Calculated properties

A neutral Mo-on-W antisite defect (MoW) (next to 2 S and 4 Se) in MoS2Se2W (Cm) (24-atom cell) was studied in HSE06@PBE, where its theoretical widest band gap in the vicinity of the Fermi level equals 1.240 eV and its theoretical HOMO-LUMO gap equals 1.240 eV. When MoS2Se2W (alloy, P63/mmc) is measured, the optical gap is 1.74 eV (nanostructure, UV-Vis absorbance). AlGa2InS6 (R3) was studied in rev-vdW-DF2, where its theoretical widest band gap in the vicinity of the Fermi level equals 1.142 eV and its theoretical HOMO-LUMO gap equals 1.142 eV. Within HSE06, a neutral vacancy on the Pb sublattice (VPb) in CdPbSSe (R3m) (28-atom cell) is found to have a theoretical widest band gap in the vicinity of the Fermi level of 1.712 eV, a theoretical HOMO-LUMO gap of 0.082 eV and a largest single-site spin moment (m_max) of 0.346 Bohr magnetons. A neutral vacancy on the P sublattice (VP) (site 2 of 5) in Al6AsP5 (P3m1) (48-atom cell) was studied in PBE0, where its theoretical widest band gap in the vicinity of the Fermi level equals 0.451 eV and its theoretical HOMO-LUMO gap equals 0.000 eV. A neutral In vacancy (next to 3 As and 1 P) in In2GaPAs2 (Cm) (36-atom cell) was studied in r²SCAN+D4, where its theoretical widest band gap in the vicinity of the Fermi level equals 0.661 eV and its theoretical HOMO-LUMO gap equals 0.000 eV. Within HSE06, substitutional P on the As site (PAs) (next to 3 Al and 1 In) in Al2As3In (C222) (1 in 12) is found to have a theoretical widest band gap in the vicinity of the Fermi level of 2.057 eV and a theoretical HOMO-LUMO gap of 2.057 eV. Within HSEsol, GaY3N4 (P3m1) is found to have a theoretical widest band gap in the vicinity of the Fermi level of 1.683 eV and a theoretical HOMO-LUMO gap of 1.683 eV. GaInO8Sc2Zn2 (Cm) was studied in HSE06+D3(BJ)-ATM, where its theoretical widest band gap in the vicinity of the Fermi level equals 3.469 eV and its theoretical HOMO-LUMO gap equals 3.469 eV. Substitutional Cu on the Ag site (CuAg) in chalcopyrite silver aluminum sulfide (1 in 8) was studied in PBEsol, where its theoretical widest band gap in the vicinity of the Fermi level equals 1.676 eV and its theoretical HOMO-LUMO gap equals 1.676 eV. In experiments on undoped AgAlS2 (I-42d), the band gap is 3.13 eV (single crystal, room-temperature gap). Within HSE06@PBE, ordered Ge1.5Si1.5N4 (Imm2) is found to have a theoretical widest band gap in the vicinity of the Fermi level of 3.359 eV and a theoretical HOMO-LUMO gap of 3.359 eV. Within PBEsol, LaLuO6Y2 (P3m1) is found to have a theoretical widest band gap in the vicinity of the Fermi level of 3.808 eV and a theoretical HOMO-LUMO gap of 3.808 eV. Within PBE0@PBE, AlLaO6Y2 (R3) is found to have a theoretical widest band gap in the vicinity of the Fermi level of 6.553 eV and a theoretical HOMO-LUMO gap of 6.553 eV. Substitutional Sc on the Zr site (ScZr) (site 1 of 2) in C2SiZr (P3m1) (1 in 8) was studied in PBEsol, where its theoretical widest band gap in the vicinity of the Fermi level equals 0.794 eV and its theoretical HOMO-LUMO gap equals 0.000 eV. Within PBE, a neutral Zn-on-Te antisite defect (ZnTe) in zinc-blende ZnTe (32-atom cell) is found to have a theoretical widest band gap in the vicinity of the Fermi level of 0.752 eV and a theoretical HOMO-LUMO gap of 0.000 eV. In the lab, undoped ZnTe (cubic, F-43m) shows a band gap of 2.25 eV (300 K). ordered Mg0.25Zn0.75O (Pm-3m) was studied in HSE06@PBE, where its theoretical widest band gap in the vicinity of the Fermi level equals 2.800 eV and its theoretical HOMO-LUMO gap equals 2.800 eV. As measured, Mg0.25Zn0.75O (alloy, wurtzite, P63mc) has a band gap of 3.8 eV (film, 300 K, optical absorption). A neutral Cl-on-Br antisite defect (ClBr) in BrCl2Na3 (P-6m2) (24-atom cell) was studied in r2SCAN, where its theoretical widest band gap in the vicinity of the Fermi level equals 4.716 eV and its theoretical HOMO-LUMO gap equals 4.716 eV. Within HSE06@PBE, zirconia (ZrO2) (P4_2/nmc) is found to have a theoretical widest band gap in the vicinity of the Fermi level of 6.068 eV and a theoretical HOMO-LUMO gap of 6.068 eV. Measurements on ZrO2 (P42/nmc) find a band gap of 5.8 eV (tetragonal). Within PBEsol, a neutral vacancy on the Y sublattice (VY) in yttrium orthoaluminate (YAlO3) (Imma) (40-atom cell) is found to have a theoretical widest band gap in the vicinity of the Fermi level of 4.507 eV and a theoretical HOMO-LUMO gap of 0.000 eV. alumina (Al2O3) (R-3) was studied in PBE+D4, where its theoretical widest band gap in the vicinity of the Fermi level equals 6.020 eV and its theoretical HOMO-LUMO gap equals 6.020 eV. When Al2O3 (phase not stated) is measured, the band gap is 8.8 eV. Within rev-vdW-DF2, HfNb8N9 (I41md) (far pair) is found to have a theoretical widest band gap in the vicinity of the Fermi level of 0.300 eV and a theoretical HOMO-LUMO gap of 0.000 eV. A neutral Ta vacancy in Ta2O5 (Cmmm) (28-atom cell) was studied in PBEsol (remark: doubtful: the moment doesn't fit the electron count, so bands are partly filled on this k-mesh), where its theoretical widest band gap in the vicinity of the Fermi level equals 1.312 eV and its theoretical HOMO-LUMO gap equals 0.000 eV. In the lab, undoped Ta2O5 (phase not stated) shows a band gap of 3.9 eV. Sn2GeSiO8 (Pm) was studied in HSE03, where its theoretical widest band gap in the vicinity of the Fermi level equals 2.737 eV and its theoretical HOMO-LUMO gap equals 2.737 eV. As substituting for Se (site 2 of 2) in Cd3S2Se (P3m1) (16.7% As) was studied in PBEsol, where its theoretical widest band gap in the vicinity of the Fermi level equals 0.341 eV and its theoretical HOMO-LUMO gap equals 0.000 eV. ordered AlAs0.75P0.25 (P-43m) was studied in PBEsol0, where its theoretical widest band gap in the vicinity of the Fermi level equals 2.606 eV and its theoretical HOMO-LUMO gap equals 2.606 eV. Within HSEsol, a neutral Ga-on-Al antisite defect (GaAl) (site 3 of 3) in ordered Al1.5Ga0.5O3 (Cm) (30-atom cell) is found to have a theoretical widest band gap in the vicinity of the Fermi level of 5.487 eV and a theoretical HOMO-LUMO gap of 5.487 eV. As measured, Al1.5Ga0.5O3 (alloy, R-3c) has a band gap of 7.88 eV (film, XPS energy-loss onset). A neutral vacancy on the K sublattice (VK) (next to 2 Cl and 4 I) in ordered KI0.75Cl0.25 (Pm-3m) (32-atom cell) was studied in RPBE (remark: doubtful: the moment doesn't fit the electron count, so bands are partly filled on this k-mesh), where its theoretical widest band gap in the vicinity of the Fermi level equals 4.545 eV and its theoretical HOMO-LUMO gap equals 0.000 eV. A neutral vacancy on the In sublattice (VIn) (site 2 of 2) in indium monosulfide (InS) (R3m) (28-atom cell) was studied in PBE+D3(BJ), where its theoretical widest band gap in the vicinity of the Fermi level equals 0.970 eV and its theoretical HOMO-LUMO gap equals 0.000 eV. When undoped InS (Pnnm) is measured, the band gap is 1.9 eV (single crystal, 300 K, optical measurements). A neutral vacancy on the O sublattice (VO) (site 4 of 4) in K6O7Si2 (P2_1/c) (30-atom cell) was studied in mBJ, where its theoretical widest band gap in the vicinity of the Fermi level equals 4.969 eV and its theoretical HOMO-LUMO gap equals 4.969 eV. Substitutional Sn on the Si site (SnSi) in orthorhombic silicon disulfide (Ibam) (1 in 16) was studied in HSE06@PBE, where its theoretical widest band gap in the vicinity of the Fermi level equals 3.538 eV and its theoretical HOMO-LUMO gap equals 3.538 eV. Within rev-vdW-DF2, Pb3SSeTe (P3m1) is found to have a theoretical widest band gap in the vicinity of the Fermi level of 0.528 eV and a theoretical HOMO-LUMO gap of 0.528 eV. A neutral O interstitial (O_{i}) in tetragonal barium titanate (P4mm) (30-atom cell) was studied in HSEsol, where its theoretical widest band gap in the vicinity of the Fermi level equals 3.297 eV and its theoretical HOMO-LUMO gap equals 3.297 eV. As measured, undoped BaTiO3 (tetragonal, P4mm) has a band gap of 3.2 eV. Within PBE0, a neutral Sb-on-P antisite defect (SbP) in ordered InP0.75Sb0.25 (P-43m) (32-atom cell) is found to have a theoretical widest band gap in the vicinity of the Fermi level of 1.528 eV and a theoretical HOMO-LUMO gap of 1.528 eV.